Calculated properties

Crystal & Symmetry & Case & Theory & Remark & Result & measured \\
\hline
Nb$_{4}$ZnSi & P4/mcc, #124 & - & r2SCAN meta-GGA & - & incompressibility 185 GPa & - \\
Ni2BiTe & P-6m2 & - & r2SCAN+rVV10, for its lowest face & - & E$_{surf}$ 0.58 J m⁻²; WF 4.35 eV & - \\
Ba$_{5}$Ge$_{2}$N$_{6}$ & C2/c, #15 & - & HSE06 hybrid DFT & - & calculated E$_{g}$ 2.3 eV & - \\
Hf$_{8}$GeTe$_{7}$Se$_{32}$ & C2/m, #12 & - & DFT-LDA & - & mass density 6.92 g/cm³; energy relative to competing phases 67 meV per atom; N(E$_{F}$) 0.04 per eV per atom & - \\
Sm$_{2}$Cu$_{5}$Al$_{5}$ & Pmmm, #47 & - & r2SCAN meta-GGA & 4f moments left out & net magnetic moment μ 0.0 Bohr magnetons per atom & - \\
Cs$_{4}$SCl$_{2}$ & I4$_{1}$/amd, #141 & - & r2SCAN+rVV10 & - & calculated smallest direct gap 2.14 eV & - \\
AgGaTeSe & I2$_{1}$2$_{1}$2$_{1}$, #24 & - & HSE06 hybrid DFT & - & valence band complexity factor N$_{v}$*K* from HSE06 0.8; smallest principal hole effective mass (HSE06) 0.39 mₑ; maximum effective mass of holes over all directions with the HSE06 hybrid functional 0.66 mₑ; min[E$_{VB1}$(k) − E$_{VB2}$(k)] for the top two valence bands near the VBM (HSE06) 0.09 eV; assured hole Fermi surface complexity factor (HSE06) 0.8; assured HSE06 hole DOS effective mass 0.41 mₑ & - \\
Sc2Te & Pnma & - & HSE06 hybrid DFT & - & calculated E$_{g}$ 0.0 eV & - \\
Zn2Ti3O8 & P63mc & - & HSE06 hybrid DFT & - & formation energy -2.7 eV/atom & - \\
sphalerite zinc telluride & - & (110) facet & G₀W₀@r2SCAN, with the vacuum from r2SCAN & - & G0W0 ionization potential 6.19 eV; electron affinity χ at the G_0W_0 level 3.62 eV & ionisation energy = 5.76 eV ((110) face); ZnTe (zincblende, F-43m): electron affinity = 3.53 eV \\
ZrGaGe & Cmcm, #63 & - & r2SCAN meta-GGA & - & cell volume per atom 18 Å³ per atom & - \\
Ag$_{2}$In$_{2}$GeSe$_{6}$ & Cc, #9 & - & HSE06 hybrid DFT & - & calculated smallest direct gap 1.41 eV; calculated band gap with SOC 1.39 eV & optical gap = 1.55 eV (single crystal, 300 K, at fixed absorption level 300 cm-1, optical transmission), optical gap = 1.59 eV (single crystal, 200 K) \\